{"formula": "Fe3Al2Cr3O12", "sg": "R3", "xc": "r2SCAN meta-GGA", "maximum local magnetic moment [μB]": 3.83, "spontaneous magnetization [T]": 0.49, "energy by which FM order is favored over the best competing order [meV per magnetic atom]": -163}
{"formula": "Cs2TlInF6", "sg": "Fm-3m", "xc": "r2SCAN meta-GGA", "E_form [eV per atom]": -2.77}
{"formula": "CsBaBi", "sg": "Pnma", "xc": "r2SCAN meta-GGA", "mean atomic volume [Å3/atom]": 50.9}
{"formula": "ordered ZrI₁.₂₅Br₀.₇₅", "sg": "Pm", "xc": "HSEsol", "calculated direct band gap [eV]": 0.77, "ρ_calc [g/cm^3]": 5.69, "signed distance to the hull of all other phases (positive above) [meV atom⁻¹]": 32}
{"formula": "Hf₄Ni₄Ir₃Pt₅", "sg": "Cmmm", "xc": "r2SCAN meta-GGA", "net spin moment [μB/atom]": 0.00}
{"formula": "Tl₂Cd₃Te₄", "sg": "P4̄m2", "xc": "r²SCAN+rVV10", "mean atomic volume [Å3/atom]": 34.3}
{"formula": "NdMg₃", "sg": "R3̄m", "xc": "GGA-PBE", "mean atomic volume [Å3/atom]": 26.6, "experimental value": "NdMg3 (Fm-3m): volume = 25.23 Å³/atom (diffraction)"}
{"formula": "Ba₂CoSbO₆", "sg": "P4mm", "xc": "HSE06 hybrid DFT", "mean atomic volume [Å3/atom]": 13.3}